First-principles data

## tetragonal U3Si (#140)
PBE0 results
U spin magnetic moment ms: 0.30 Bohr magnetons

## tetragonal UAs2 (#129)
MS2 results
U spin magnetic moment ms: 1.51 Bohr magnetons
experiment: ordered moment 1.6 μB (tetragonal, for U, neutron diffraction)

## tetragonal USi2 (#141)
r2SCANh results
U spin magnetic moment ms: 2.33 Bohr magnetons

## cubic UO2 (#225)
optB88-vdW results
U spin magnetic moment ms: 1.70 Bohr magnetons
experiment: ordered moment 1.74 μB (fluorite, for U, 5 K)

## USi3 (Pm-3m)
r2SCAN+rVV10 results
U spin magnetic moment ms: 1.03 Bohr magnetons

## tetragonal UB4 (#127)
vdW-DF3-opt2 results
U spin magnetic moment ms: 0.00 Bohr magnetons

## UB2 (P6/mmm)
vdW-DF2 results
U spin magnetic moment ms: 0.92 Bohr magnetons

## cubic UO (#225)
revPBE results
U spin magnetic moment ms: 1.65 Bohr magnetons